DFT results

Compound & Symmetry & Case & experiment & Method & Remark & Result \\
\hline
ScB$_2$(0001) [P6/mmm] deposited on GeSb$_2$Te$_4$(0001) [R$\bar{3}$m] & - & - & - & r2SCAN+rVV10 & - & minimum interfacial distance 2.71 Å; interface dipole -0.115 eV \\
P3221 SiO2(10-11) on Aea2 Si2CN4(100), fit 2 & - & - & - & r2SCAN+rVV10 with HSE06 band edges & - & valence-band edge of SiO$_2$ above that of Si$_2$CN$_4$ -2.20 eV; conduction-band edge of SiO$_2$ above that of Si$_2$CN$_4$ -0.108 eV \\
Fm-3m Au(111) on Fd-3m ZnGa2O4(111), fit 2 & - & - & - & r2SCAN+rVV10 & this method failed a lab check: work of separation & ideal work of separation (W$_{sep}$) 1.77 J/m^2 \\
TiSi$_3$ in contact with a-Al$_2$O$_3$ & - & - & - & r2SCAN with HSE06 band edges & a learned potential made the glass; doubtful & p-SBH 4.21 eV \\
KCl(100) [Fm$\bar{3}$m] deposited on Ca$_4$As$_2$O(001) [I4/mmm] & - & - & - & r2SCAN+rVV10 & - & ideal work of separation (W$_{sep}$) 0.768 J/m^2; minimum interfacial distance 2.82 Å; interface dipole -1.14 eV \\
ZrBeSi & P6$_3$/mmc & - & - & DFT-r2SCAN & - & net spin moment 0.00 Bohr magnetons per atom \\
MgH$_2$(101) [P4$_2$/mnm] deposited on CaAl$_4$O$_7$(100) [C2/c] & - & - & - & r2SCAN+rVV10 & - & ideal work of separation (W$_{sep}$) 1.14 J/m^2; minimum interfacial distance 1.65 Å; interface dipole 0.774 eV \\
junction between MgS$_{1-x}$Te$_x$ (x = 0.9375) and Cd$_x$Mg$_{1-x}$Te (x = 0.25), coherently strained to (001)-oriented CdTe & - & - & - & HSE06 + spin-orbit coupling & - & conduction-band edge of Cd$_{0.25}$Mg$_{0.75}$Te above that of MgS$_{0.0625}$Te$_{0.9375}$ -0.220 eV; valence-band edge of MgS$_{0.0625}$Te$_{0.9375}$ above that of Cd$_{0.25}$Mg$_{0.75}$Te -0.165 eV; calculated band gap E$_g$ of MgS$_{0.0625}$Te$_{0.9375}$ 2.81 eV; calculated band gap E$_g$ of Cd$_{0.25}$Mg$_{0.75}$Te 2.43 eV \\
Ir(001)/MgO(001) stack & - & - & - & r2SCAN+rVV10 & this method failed a lab check: a work of adhesion's change between two substrates & separation work 1.16 J/m^2; work of adhesion (limited to the metal's work of cohesion) 1.16 J/m^2; contact angle 132 ° \\
HfSiO$_4$(110) [I4$_1$/amd] contacted by Ru(10$\bar{1}$1) [P6$_3$/mmc] & - & - & - & r2SCAN+rVV10 with HSE06 band edges & this method failed a lab check: a barrier's change between two metals on one substrate & n-SBH 2.74 eV; p-SBH 4.55 eV \\
Mo(110)/Hf-terminated SrHfO$_3$(101) stack & - & - & - & r2SCAN+rVV10 & - & interfacial distance 1.82 Å \\
Cd(0001) [P6$_3$/mmc] deposited on Cu(111) [Fm$\bar{3}$m] & - & - & - & r2SCAN+rVV10 & - & ideal work of separation (W$_{sep}$) 1.95 J/m^2; minimum interfacial distance 2.67 Å; contact potential -1.03 eV \\
In0.125Ga0.875As0.1875Sb0.8125/Al0.875Ga0.125Sb on GaSb(001) & - & - & - & HSE06 + spin-orbit coupling & - & conduction-band edge of Al$_{0.875}$Ga$_{0.125}$Sb above that of In$_{0.125}$Ga$_{0.875}$As$_{0.1875}$Sb$_{0.8125}$ 0.728 eV; valence-band edge of In$_{0.125}$Ga$_{0.875}$As$_{0.1875}$Sb$_{0.8125}$ above that of Al$_{0.875}$Ga$_{0.125}$Sb 0.311 eV; calculated band gap E$_g$ of In$_{0.125}$Ga$_{0.875}$As$_{0.1875}$Sb$_{0.8125}$ 0.355 eV; calculated band gap E$_g$ of Al$_{0.875}$Ga$_{0.125}$Sb 1.39 eV \\
In2Se3-oct/GaS heterobilayer & - & - & - & r2SCAN+rVV10 with HSE06 band edges & this method failed a lab check: barrier for holes & valence-band edge of GaS above that of In$_2$Se$_3$-oct 0.0340 eV \\
AlSb(110) [F$\bar{4}$3m]/ZnSe(100) [F$\bar{4}$3m] & - & - & - & r2SCAN+rVV10 with HSE06 band edges & - & valence-band edge of AlSb above that of ZnSe 1.06 eV; conduction-band edge of AlSb above that of ZnSe 0.277 eV \\
BAs(110) [F$\bar{4}$3m] contacted by NiSi$_2$(111) [Fm$\bar{3}$m] & - & - & - & r2SCAN+rVV10 with HSE06 band edges & this method failed a lab check: a barrier's change between two metals on one substrate & n-SBH 1.42 eV; p-SBH 0.338 eV \\
ZnS & Pbam & - & ZnS (β, F-43m): band gap 3.6 eV (0 K) & DFT-HSE06 & - & calculated direct gap E$_g$^dir 3.45 eV \\
TiO$_2$(112) [I4$_1$/amd] contacted by Nb$_3$Te(100) [Pm$\bar{3}$n] & - & - & - & r2SCAN+rVV10 with HSE06 band edges & this method failed a lab check: a barrier's change between two metals on one substrate & n-SBH 0.191 eV; p-SBH 3.40 eV \\
Rb$_2$Te(111) [Fm$\bar{3}$m]/SrO$_2$(001) [I4/mmm] & - & - & - & r2SCAN+rVV10 with HSE06 band edges & - & valence-band edge of Rb$_2$Te above that of SrO$_2$ 1.89 eV; conduction-band edge of Rb$_2$Te above that of SrO$_2$ -0.289 eV \\
KTaO3 & R-3 & - & KTaO3 (Pm-3m): bulk modulus 230 GPa & DFT-r2SCAN & - & bulk modulus B$_0$ 84 GPa \\
LaSeF(10$\bar{1}$0) [P6$_3$/mmc] deposited on MgO(100) [Fm$\bar{3}$m] & - & - & - & r2SCAN+rVV10 & - & ideal work of separation (W$_{sep}$) 0.537 J/m^2; minimum interfacial distance 1.96 Å; interface dipole 0.495 eV \\
CdSe(110) [F$\bar{4}$3m] deposited on InAs(110) [F$\bar{4}$3m] & - & - & - & r2SCAN+rVV10 & - & ideal work of separation (W$_{sep}$) 1.14 J/m^2; minimum interfacial distance 2.60 Å; interface dipole 0.227 eV \\
P63/mmc Co(0001) on R-3c InF3(0001) & - & - & - & r2SCAN+rVV10 & this method failed a lab check: work of separation & ideal work of separation (W$_{sep}$) 0.833 J/m^2 \\
NaCl(100) [Fm$\bar{3}$m] deposited on BeTe(100) [F$\bar{4}$3m] & - & - & - & r2SCAN+rVV10 & - & ideal work of separation (W$_{sep}$) 0.509 J/m^2; minimum interfacial distance 2.12 Å; interface dipole -2.99 eV \\
PrNi$_4$Ga & Cmmm & partner: Cu(111) & - & a learned potential, on a structure that it relaxed and DFT didn't & - & interfacial work of adhesion to (111)-oriented copper, with both relaxation and energies from an ML potential rather than DFT 3.33 J/m^2; wetting ratio W$_{ad}$/2γ with Cu(111) (ML potential at its own optimized geometry, not DFT-optimized) 0.93 \\
Fm-3m Rb2O(111) on I4/mmm Na2HgO2(110), fit 4 & - & - & - & r2SCAN+rVV10 with HSE06 band edges & - & valence-band edge of Rb$_2$O above that of Na$_2$HgO$_2$ 2.13 eV; conduction-band edge of Rb$_2$O above that of Na$_2$HgO$_2$ 2.09 eV \\
Mn$_7$C$_3$ & Pnma & - & - & DFT-r2SCAN & - & r²SCAN adhesion energy per unit area on zinc (0001) 1.54 J/m^2; specific interfacial energy in contact with zinc (0001) using the r2SCAN functional 0.47 J/m^2; wetting ratio W$_{ad}$/2γ with Zn(0001) (r²SCAN) 1.98 \\
P63/mmc Pt2B(0001) on F-43m ZnS(110) & - & - & - & r2SCAN+rVV10 & this method failed a lab check: work of separation & ideal work of separation (W$_{sep}$) 1.50 J/m^2 \\
HfIr$_3$(110) [Pm$\bar{3}$m] deposited on LaAlO$_3$(10$\bar{1}$4) [R$\bar{3}$c] & - & - & - & r2SCAN+rVV10 & - & minimum interfacial distance 2.01 Å; interface dipole 0.370 eV \\
monoclinic InVO$_4$ & C2/m & - & InVO4 (Cmcm): bulk modulus 69 GPa (powder, synchrotron X-ray diffraction in a diamond-anvil cell) & DFT-r2SCAN & - & bulk modulus B$_0$ 131 GPa \\
In3ClF2 & P213 & - & - & r2SCAN+rVV10 & - & average volume per atom 23.1 A^3/atom \\
LaRuGeF & P4/nmm & - & - & DFT-r2SCAN & - & net spin moment 0.00 Bohr magnetons per atom \\